Calculations on CaLa2O2 [I4/mmm] with r2SCAN meta-GGA yield an average volume per atom of 30.4 Å^3/atom.
Calculations on monoclinic MoMg2N3 [C2/m, #12] with r2SCAN meta-GGA yield an average volume per atom of 10.1 Å^3/atom.
With r²SCAN+U, we obtain for triclinic Co12Sr18O35 [P1, #1] an average volume per atom of 13.9 Å^3/atom.
Calculations on monoclinic Al6Ga11ZnNi18 [Pm, #6] with r2SCAN meta-GGA yield an average volume per atom of 11.8 Å^3/atom.
With r²SCAN+U, we obtain for monoclinic TaNiNdCaO6 [P2_1, #4] an average volume per atom of 12.1 Å^3/atom.
Calculations on CaB2C2 [I4/mcm] with HSE06 hybrid DFT yield an average volume per atom of 10.6 Å^3/atom.
With r2SCAN meta-GGA, we obtain for monoclinic ScBO3 [C2/c, #15] an average volume per atom of 9.5 Å^3/atom. Measurements on ScBO3 (R-3c) find a volume of 9.93 Å³/atom (diffraction).
Calculations on orthorhombic AuCsC8 [Pmmm, #47] with r²SCAN+rVV10 yield an average volume per atom of 14.4 Å^3/atom.
Calculations on monoclinic BiAsO4 [C2/c, #15] with r²SCAN+rVV10 yield an average volume per atom of 11.2 Å^3/atom. As measured, BiAsO4 (P21/c) has a volume of 13.35 Å³/atom (diffraction).
Calculations on Mg11CdZn12O24 [Pm] with r²SCAN+rVV10 yield an average volume per atom of 11.9 Å^3/atom.
Calculations on orthorhombic Sn4CdTe5 [Immm, #71] with r²SCAN+rVV10 yield an average volume per atom of 30.8 Å^3/atom.
With HSE06+D3, we obtain for monoclinic Bi2O8Se2 [P2_1/c, #14] an average volume per atom of 14.2 Å^3/atom.